GW (G₀W₀@PBE) predicts that LaLuO3 (lanthanum lutetium oxide) (space group No. 156) (+0.75% biaxial strain in the (0001) plane) (remark: doubtful: the result may have an error that comes from the set-up or the analysis) has a computed band gap E_g of 4.9 eV. When LaLuO3 (Pnma) is measured, the optical gap is 5.6 eV (at an unstated temperature, on a single crystal).
HSEsol predicts that InGa2AlTe4 (space group P3m1) has a computed band gap E_g of 0.7 eV.
hybrid DFT (HSE06) gives PbAsO3 (space group Fm-3m) a computed band gap E_g of 1.2 eV.
DFT (PBE) gives BaCO3 (barium carbonate) (space group No. 62) a computed band gap E_g of 4.3 eV.
DFT (PBE) gives the indium gallium nitride InGa3N4 (space group No. 38) (-1% biaxial strain in the (010) plane) a computed band gap E_g of 0.7 eV. As measured, InGa3N4 (alloy, P63mc) has a band gap of 2.55 eV (film, 105 nm, 295 K, optical transmission).
GW (G₀W₀@PBE) predicts that BN (space group F-43m) has a computed band gap E_g of 6.1 eV. In the lab, it shows a band gap of 6.4 eV (cubic).
B3LYP predicts that 3C-carborundum (+3% biaxial strain in the (001) plane, other dimensions held) has a computed band gap E_g of 2.8 eV. Experiment gives unstrained SiC (β (cubic, diamond-type), F-43m) a band gap of 2.2 eV.
WC predicts that InAlPAs (space group No. 156) has a computed band gap E_g of 0.8 eV.
DFT (LDA) gives the hafnium molybdenum telluride HfMoTe4 (space group No. 6) a computed band gap E_g of 0.0 eV.
rev-vdW-DF2 gives rutile vanadium(IV) oxide (-2.4% biaxial strain in the (001) plane) a computed band gap E_g of 0.0 eV. Experiment gives unstrained VO2 (P21/c) a band gap of 0.6 eV.
DFT (r2SCAN) gives wurtzite magnesium telluride (+4.5% biaxial strain in the (10-10) plane) a computed band gap E_g of 2.7 eV. Experiment gives unstrained MgTe (β, wurtzite, P63mc) a band gap of 3.49 eV (direct).
DFT (PBEsol) predicts that the mercury zinc sulfide HgZnS2 (space group No. 8) (+0.75% biaxial strain in the (010) plane) has a computed band gap E_g of 0.4 eV.
PW91 predicts that a nanosheet of Bi2Te3 (dibismuth tritelluride) (+3% uniaxial strain along a shortest lattice vector) has a computed band gap E_g of 0.9 eV.
hybrid DFT (HSE06) gives Al2AsSb (space group No. 115) (-2% uniaxial strain along [110]) a computed band gap E_g of 1.4 eV.
DFT (LDA) predicts that Ti2PtNiSi4 (space group Pm) has a computed band gap E_g of 0.0 eV.
DFT (LDA) predicts that Ba3SeTe2 (space group No. 187) has a computed band gap E_g of 1.7 eV.
WC predicts that Sn3Si3C2 (space group No. 156) has a computed band gap E_g of 0.0 eV.
r2SCAN+rVV10 predicts that the tantalum niobium nitride Ta2Nb3N5 (space group No. 12) (at 8 GPa) has a computed band gap E_g of 0.0 eV.
PBE0@PBE predicts that the yttrium lutetium oxide YLuO3 (space group No. 194) (-1.2% uniaxial strain along [0001]) has a computed band gap E_g of 5.8 eV.
HSE06@PBE gives InTe (indium(II) telluride) (space group No. 187) (remark: doubtful: differences from other cells or methods may come from unequal k-meshes, smearings or other settings) a computed band gap E_g of 0.7 eV. When InTe (tetragonal TlSe-type, I4/mcm) is measured, the band gap is 0.4 eV (77 K, scanning tunnelling spectroscopy).
DFT (PBE) predicts that BaSrLaRuO6 (space group R3) (-3% biaxial strain in the (0001) plane) has a computed band gap E_g of 0.4 eV.
PW91 predicts that spinel MgLu2Se4 has a computed band gap E_g of 1.4 eV.
DFT (LDA) gives Sb3AlAs4 (space group No. 25) a computed band gap E_g of 0.0 eV.
DFT (r2SCAN) predicts that Nb2O5 (diniobium pentoxide) (space group No. 10) has a computed band gap E_g of 2.1 eV. In experiments on it, the band gap is 3.1 eV (monoclinic, powder, diffuse reflectance spectroscopy).